Computed values

formula; space group; system; method; remark; result; experiment
SiB2O5; #5; -; HSE; -; magnetization M 0.00 μ_B/atom; -
Ba2NiO3; Immm; -; r2SCAN+U; -; magnetization M 0.00 μ_B/atom; -
LaScO3; #161; -; r²SCAN; -; low-frequency dielectric constant 53.5; LaScO3 (Pnma): static permittivity = 30 (298 K)
Co3GeSi5; #156; -; r²SCAN; -; "width of the energy window where the principal components of Re ε differ in sign 0.00 eV; C* 12; CIE 1976 lightness (L*) 60; red–green coordinate a* 3; b* -12; lowest plasma energy ħω_p over all polarisations 5.65 eV"; -
Ag5Ta3F20 (111); #35; -; r²SCAN; perhaps lowered by a distortion; γ_surf 0.14 J m⁻²; -
Nb3W; #51; -; r²SCAN; -; "shear modulus μ 36 GPa; elastic modulus 101 GPa"; -
Sc2WN4; #227; -; an optimally tuned hybrid (PBE-based, with a spin-orbit correction); -; calculated difference between the minimum direct gap and the fundamental gap with the optimally tuned hybrid functional 0.00 eV; -
TiTa3V2C; #227; -; r²SCAN; -; magnetization M 0.00 μ_B/atom; -
La3RuON4; P4/mbm; (101) surface; r2SCAN+rVV10; -; γ_surf 0.41 J m⁻²; -
KNa2Pb3Mg3In3Se12; #10; -; r²SCAN; -; "high-frequency dielectric constant 8.02; lowest optical phonon frequency 41 cm-1; highest zone-centre phonon wavenumber with the longitudinal-optical (LO) correction 260 cm-1; maximum refractive index n over all polarization directions 2.98; mean Born effective charge Z* of indium 3.51 e"; -
SrTi2SnO6; #155; -; r²SCAN; -; volume 11.9 A^3/atom; -
SiP; #6; -; r²SCAN; -; calculated lowest direct bandgap 1.79 eV; SiP (Cmc21): band gap = 1.71 eV
Sc2(CN2)3 (11-20); #167; -; r²SCAN; -; γ_surf 0.67 J m⁻²; -
Ca2PtO4; #61; -; r²SCAN; -; formation enthalpy -2.18 eV per atom; -
Ca2Pd2Sn; #15; -; r²SCAN; -; magnetization M 0.00 μ_B/atom; -
KY2S3; #164; -; r²SCAN; -; magnetization M 0.00 μ_B/atom; -
Mg2MnCu3Bi3; #44; -; r²SCAN; -; "shear modulus μ 33 GPa; elastic modulus 85 GPa"; -
Ag2BeSiO4; #20; -; r²SCAN; -; "density ρ 5.80 g/cm³; signed distance to the hull of all other phases (positive above) 25 meV per atom; cohesive energy (E_coh) 5.10 eV per atom"; -
rutile-type CaBr2; -; -; HSE; -; formation enthalpy -2.22 eV per atom; CaBr2 (Pnnm): formation enthalpy = -682.8 kJ/mol
Fe6Al8Si3Te8; #13; -; r²SCAN; -; "largest atomic magnetic moment 2.22 Bohr magnetons; net magnetization 0.00 T; Fermi-level spin polarization magnitude 0.00 %; FM stabilisation energy against the most favourable competing order -72 meV per magnetic atom"; -
LiPd3H4; Pbam; -; PBEsol with the coupling to phonons; -; electronic heat capacity coefficient γel 6.35 mJ/(mol K²); -
Mo2N; #63; -; r²SCAN; -; "density ρ 9.50 g/cm³; cohesive energy (E_coh) 5.70 eV per atom; DOS at the Fermi level 0.584 per eV per atom"; Mo2N (cubic, Fm-3m): density = 9.46 g/cm³ (298 K)
HBO2; #1; -; r²SCAN; -; low-frequency dielectric constant 6.3; HBO2 (II, P21/c): static permittivity = 4.21 (ceramic, microwave frequency, cold sintered, 94.5% dense)
Li18ZnNi3Mn4(CO3)8F18; P-1; -; HSE; -; calculated band-gap energy 4.46 eV; -
HfRu2Ir2Ga3; I-42d; -; r2SCAN+rVV10; -; calculated band-gap energy 0.00 eV; -
Cu3GeTa3O11; #167; temperature: 300; Boltzmann equation in the hybrid HSE06; -; "mean phonon thermal conductivity at 300 K from Boltzmann transport with the HSE06 hybrid functional 2.47 W m-1 K-1; lowest directional lattice thermal conductivity at 300 K from the Boltzmann transport equation with HSE06 2.28 W m-1 K-1; κL,max/κL,min at 300 K (HSE06, BTE) 1.25; HSE06 average phonon linewidth-to-frequency ratio at 300 K 3.4 %; HSE06 coherence fraction κC/(κP + κC) at 300 K 25 %"; -
Zr6N5; #123; -; r²SCAN; -; magnetization M 0.00 μ_B/atom; -
PbSn2As2; #166; -; G0W0 from r2SCAN; -; "τe at 2 eV (G₀W₀) 11.9 fs; inelastic mean free path of electrons at 2 eV from one-shot GW 16.3 nm; inelastic mean free path of electrons at 5 eV from one-shot GW 2.3 nm; G0W0 hole lifetime at 2 eV 11.4 fs; inelastic mean free path (IMFP) of 2 eV holes from G₀W₀ 9.3 nm"; -
ScHfInN; #187; -; GGA-PBEsol; -; "phonon-limited resistivity along the most conductive direction at 300 K 8.49 μΩ-cm; resistivity anisotropy ρ_max/ρ_min 11.86; phonon-limited electrical resistivity at 77 K from the Ziman formula 1.60 μΩ-cm; phonon-limited temperature coefficient of resistivity α (300 K) 0.401 % per K; electron momentum relaxation time at 300 K (Drude model) 26.4 fs; ħω_p (PBEsol) 3.90 eV"; -
BaGe2; #164; -; r²SCAN; -; formation enthalpy -0.61 eV per atom; -
HfSn2O6; #136; temperature: 300; Boltzmann equation in PET-MAD, on a structure that the potential relaxed and DFT didn't; -; "relative coherence contribution to the lattice thermal conductivity at 300 K (BTE, machine-learned potential) 1.48 %; fraction of the scattering of heat-carrying phonons arising from four-phonon (4ph) processes at 300 K in a Boltzmann transport calculation with a machine learning interatomic potential (MLIP) 4.0 %; mean free path above which phonons carry half of the heat at 300 K (Boltzmann transport, machine-learned potential) 83.1 nm; lattice contribution to the a-axis thermal conductivity at 300 K (MLFF + BTE) 24.65 W m-1 K-1; b-axis lattice thermal conductivity at 300 K (machine-learned interatomic potential, phonon BTE) 24.65 W m-1 K-1; lattice thermal conductivity along the c axis at 300 K (BTE, MLIP) 26.61 W m-1 K-1"; -
CsAu4 (001); #69; -; r2SCAN+rVV10; -; γ_surf 0.34 J m⁻²; -